InFeO3 in R32 (+3% uniaxial strain along [0001]) was studied in PBE, where its a-axis length equals 5.300 Å, its c-axis length equals 14.70 Å, its mass density equals 6.093 g/cm³, its mean NN distance equals 2.053 Å, its minimum distance from Fe to its nearest neighbors equals 1.994 Å and its maximum first-shell Fe–neighbour separation r_max equals 2.161 Å.

SnBi2PbO6 in R3, no. 146 was studied in LDA, where its a-axis length equals 5.969 Å, its c-axis length equals 14.67 Å, its mass density equals 9.245 g/cm³, its mean NN distance equals 2.167 Å, its minimum distance from Sn to its nearest neighbors equals 2.060 Å and its maximum first-shell Sn–neighbour separation r_max equals 2.129 Å.

V2InC in P63/mmc was studied in PBEsol, where its a-axis length equals 2.986 Å, its c-axis length equals 13.44 Å, its mass density equals 7.316 g/cm³, its mean NN distance equals 2.235 Å, its minimum distance from V to its nearest neighbors equals 2.018 Å and its maximum first-shell V–neighbour separation r_max equals 2.018 Å.

Within PBEsol, ordered Cd0.25Zn0.75S in Pm, no. 6 is found to have an a-axis length of 6.345 Å, a b-axis length of 3.852 Å, a c-axis length of 6.723 Å, a mass density of 4.414 g/cm³, a mean NN distance of 2.340 Å and an angle β between the conventional lattice vectors a and c of 90.11 °.

Within PBEsol, B4N3As in Pmm2, no. 25 (biaxial ε∥ = -0.5%, (100) plane) is found to have an a-axis length of 2.753 Å, a b-axis length of 5.605 Å, a c-axis length of 3.875 Å, a mass density of 4.449 g/cm³, a mean NN distance of 1.639 Å and a minimum distance from B to its nearest neighbors of 1.558 Å.

Within PBE, CuScS2 in P3m1, no. 156 is found to have an a-axis length of 3.756 Å, a c-axis length of 6.025 Å, a mass density of 3.894 g/cm³ and a mean NN distance of 2.360 Å. As measured, it has a = 3.733, c = 6.098 Å (diffraction).

HfSSe in P3m1 (P3m1 order with 25% unlike pairs) was studied in PBE+D3(BJ), where its a-axis length equals 3.659 Å, its c-axis length equals 23.67 Å, its mass density equals 7.008 g/cm³ and its mean NN distance equals 2.590 Å.

Within PBEsol, Sn2GeSi in P-4m2 (+1% biaxial strain in the (001) plane) is found to have an a-axis length of 4.327 Å, a c-axis length of 5.985 Å, a mass density of 5.010 g/cm³, a mean NN distance of 2.623 Å, a minimum distance from Sn to its nearest neighbors of 2.616 Å and a maximum first-shell Sn–neighbour separation r_max of 2.646 Å.

Within r2SCAN, Co2Ru2TiTa in Imm2, no. 44 (biaxial ε∥ = -3%, (010) plane) is found to have an a-axis length of 4.626 Å, a b-axis length of 5.134 Å, a c-axis length of 6.710 Å, a mass density of 11.44 g/cm³, a mean NN distance of 2.473 Å and a minimum distance from Ru to its nearest neighbors of 2.394 Å.

TaTiCN in R3m, no. 160 was studied in LDA, where its a-axis length equals 3.049 Å, its c-axis length equals 14.98 Å, its mass density equals 10.52 g/cm³, its mean NN distance equals 2.138 Å, its minimum distance from C to its nearest neighbors equals 2.109 Å and its maximum first-shell C–neighbour separation r_max equals 2.160 Å.

Within PBE, SrZnSe2 in P3m1 (at 0.5 GPa) is found to have an a-axis length of 4.398 Å, a c-axis length of 7.567 Å, a mass density of 4.073 g/cm³, a mean NN distance of 2.605 Å and an average distance from the Se site to the atoms in its nearest-neighbour shell of 2.681 Å.

SmLa2Co11 in Immm was studied in PBE, where its a-axis length equals 4.020 Å, its b-axis length equals 9.481 Å and its c-axis length equals 11.94 Å.

SrGeS3 in R3m was studied in rev-vdW-DF2, where its a-axis length equals 3.915 Å, its c-axis length equals 25.09 Å, its mass density equals 3.835 g/cm³ and its mean NN distance equals 2.700 Å.

Within PBEsol, SnKS2 in R-3m, no. 166 ([0001] axis strained uniaxially by +1%) is found to have an a-axis length of 3.927 Å, a c-axis length of 22.34 Å, a mass density of 3.705 g/cm³, a mean NN distance of 2.835 Å, a minimum distance from K to its nearest neighbors of 3.169 Å and a maximum first-shell K–neighbour separation r_max of 3.169 Å. Measurements on unstrained SnKS2 (R-3m) find a = 3.67, c = 25.61 Å (diffraction).

half-Heusler NiLuSb in F-43m, no. 216 (biaxial ε∥ = +2.4%, (111) plane) was studied in PBEsol, where its a-axis length equals 6.251 Å, its mass density equals 9.676 g/cm³, its mean NN distance equals 2.644 Å, its minimum distance from Ni to its nearest neighbors equals 2.636 Å, its maximum first-shell Ni–neighbour separation r_max equals 2.730 Å and its strain perpendicular to the (111) plane equals -1.601 %. As measured, unstrained NiLuSb (F-43m) has a = 6.219 Å (diffraction).

GaAlIn4As2Sb4 in Cm, no. 8 (biaxial ε∥ = +1%, (010) plane) was studied in PBEsol, where its a-axis length equals 7.709 Å, its b-axis length equals 13.20 Å, its c-axis length equals 7.712 Å, its mass density equals 5.364 g/cm³, its mean NN distance equals 2.624 Å and its minimum distance from Al to its nearest neighbors equals 2.561 Å.

Within PBE, Ni3Ru7 in Amm2, no. 38 (biaxial ε∥ = -0.8%, (100) plane) is found to have an a-axis length of 4.269 Å, a b-axis length of 2.669 Å, a c-axis length of 22.56 Å, a mass density of 11.42 g/cm³, a mean NN distance of 2.566 Å and a minimum distance from Ni to its nearest neighbors of 2.480 Å.

Within r2SCAN, Ti2ZrPb3O9 in Pmm2, no. 25 (biaxial ε∥ = -1%, (100) plane) is found to have an a-axis length of 4.009 Å, a b-axis length of 11.71 Å, a c-axis length of 4.278 Å, a mass density of 7.874 g/cm³, a mean NN distance of 2.022 Å and a minimum distance from Pb to its nearest neighbors of 2.477 Å.

Within r2SCAN+D3(BJ), ordered In0.5Ga0.5S in P-6m2, no. 187 is found to have an a-axis length of 3.717 Å, a c-axis length of 15.95 Å, a mass density of 4.327 g/cm³ and a mean NN distance of 2.427 Å.

Within PBEsol, Co6MgSi4Ge2 in P3m1, no. 156 (biaxial ε∥ = +1%, (0001) plane) is found to have an a-axis length of 4.945 Å, a c-axis length of 7.436 Å, a mass density of 6.702 g/cm³, a mean NN distance of 2.350 Å, a minimum distance from Ge to its nearest neighbors of 2.369 Å and a maximum first-shell Ge–neighbour separation r_max of 2.581 Å.

MoSnS4 in Cm, no. 8 ([010] axis strained uniaxially by +1.6%) was studied in PBE+D3(BJ), where its a-axis length equals 11.36 Å, its b-axis length equals 3.408 Å, its c-axis length equals 6.228 Å, its mass density equals 4.801 g/cm³, its mean NN distance equals 2.441 Å and its minimum distance from Mo to its nearest neighbors equals 2.368 Å.

TiSr2N2Br2 in I4/mmm, no. 139 ([001] axis strained uniaxially by -1.6%) was studied in PBEsol, where its a-axis length equals 4.113 Å, its c-axis length equals 15.96 Å, its mass density equals 5.056 g/cm³, its mean NN distance equals 2.426 Å, its minimum distance from N to its nearest neighbors equals 2.056 Å and its maximum first-shell N–neighbour separation r_max equals 2.056 Å.

Within PBE, NiCoIrSi6 in I4mm, no. 107 (biaxial ε∥ = -3%, (001) plane) is found to have an a-axis length of 3.753 Å, a c-axis length of 17.47 Å, a mass density of 6.454 g/cm³, a mean NN distance of 2.338 Å, a minimum distance from Co to its nearest neighbors of 2.300 Å and a maximum first-shell Co–neighbour separation r_max of 2.331 Å.

anatase TiO2 in I41/amd was studied in PBE, where its a-axis length equals 3.803 Å, its c-axis length equals 9.712 Å, its mass density equals 3.777 g/cm³ and its mean NN distance equals 1.948 Å. Experiment gives TiO2 (I41/amd) a = 3.784, c = 9.515 Å (anatase) and a density of 3.9 g/cm³ (anatase, theoretical density).

alpha-cesium chloride in Pm-3m, no. 221 (biaxial ε∥ = +0.75%, (111) plane) was studied in PBEsol, where its a-axis length equals 4.084 Å, its mass density equals 4.105 g/cm³, its mean NN distance equals 3.505 Å, its minimum distance from Cs to its nearest neighbors equals 3.505 Å, its maximum first-shell Cs–neighbour separation r_max equals 3.547 Å and its strain perpendicular to the (111) plane equals -0.578 %. In experiments on unstrained CsCl (CsCl structure, Pm-3m), the density is 3.988 g/cm³ (298 K, X-ray density, X-ray diffraction). In experiments on unstrained CsCl (CsCl type, Pm-3m), a = 4.121 Å (298 K, X-ray diffraction).

CdAuLu6 in Pm-3, no. 200 (at 6 gigapascals) was studied in PBE, where its a-axis length equals 5.736 Å, its mass density equals 11.96 g/cm³, its mean NN distance equals 2.937 Å, its minimum distance from Lu to its nearest neighbors equals 2.847 Å, its maximum first-shell Lu–neighbour separation r_max equals 3.512 Å and its relative volume variation equals -8.760 %.

CuPt-ordered Ga2PAs in R3m was studied in PBE, where its a-axis length equals 3.980 Å, its c-axis length equals 19.51 Å, its mass density equals 4.568 g/cm³ and its mean NN distance equals 2.413 Å.

Pd2CaAs2 in I4/mmm, no. 139 was studied in PBEsol, where its a-axis length equals 4.280 Å, its c-axis length equals 10.14 Å, its mass density equals 7.197 g/cm³, its mean NN distance equals 2.640 Å, its minimum distance from Ca to its nearest neighbors equals 3.267 Å and its maximum first-shell Ca–neighbour separation r_max equals 3.318 Å. Experiment gives it a = 4.282, c = 10.088 Å (ThCr2Si2-type, collapsed tetragonal, powder XRD).

Within PBEsol, RhCuAl4 in I422 (+2.4% uniaxial strain along [001]) is found to have an a-axis length of 5.953 Å, a c-axis length of 5.124 Å, a mass density of 5.018 g/cm³, a mean NN distance of 2.561 Å, a minimum distance from Al to its nearest neighbors of 2.561 Å and a maximum first-shell Al–neighbour separation r_max of 3.242 Å.

ordered Hf0.5Zr0.5 in P-6m2, no. 187 (at 3 gigapascals) was studied in PBEsol, where its a-axis length equals 3.140 Å, its c-axis length equals 5.031 Å, its mass density equals 10.42 g/cm³, its mean NN distance equals 3.101 Å, its minimum distance from Hf to its nearest neighbors equals 3.101 Å and its maximum first-shell Hf–neighbour separation r_max equals 3.140 Å.

Within PBEsol, wurtzite LiF in P63mc (-1% biaxial strain in the (11-20) plane) is found to have an a-axis length of 3.083 Å, a c-axis length of 4.753 Å, a mass density of 2.178 g/cm³, a mean NN distance of 1.858 Å, a minimum distance from Li to its nearest neighbors of 1.858 Å and a maximum first-shell Li–neighbour separation r_max of 1.871 Å. Experimentally, unstrained LiF (Fm-3m) has a density of 2.6 g/cm³ (single crystal, 293 K).

Ag2CrO2F in C2/m was studied in PBE+U, where its a-axis length equals 5.334 Å, its b-axis length equals 3.079 Å, its c-axis length equals 19.96 Å and its angle β between the conventional lattice vectors a and c equals 90.30 °.